Mg-Zn compound Mg4Zn3 (I4/mmm) by r2SCAN meta-GGA => mean atomic volume 18.4 A^3/atom
CaZn2Ga3 (P6/mmm) by r2SCAN meta-GGA => mean atomic volume 18.6 A^3/atom
La16Al13 (P-62m) by r2SCAN meta-GGA => mean atomic volume 28.3 A^3/atom [measured: volume 28.16 Å³/atom (diffraction)]
AsSb2Sn6Te3 (C2/m) by r²SCAN+rVV10 => mean atomic volume 28.8 A^3/atom
C2H5N4Cl (P21) by r²SCAN+rVV10 => mean atomic volume 10.8 A^3/atom [measured: volume 11.28 Å³/atom (293 K, diffraction)]
O10Si4SnZn (P4/ncc) by r2SCAN meta-GGA => mean atomic volume 12.8 A^3/atom
potassium manganese fluoride KMnF4 (P21/c) by r²SCAN+U => mean atomic volume 14.2 A^3/atom [measured: volume 14.15 Å³/atom (293 K, diffraction)]
SrRh5P2 (Immm) by r2SCAN meta-GGA => mean atomic volume 15.8 A^3/atom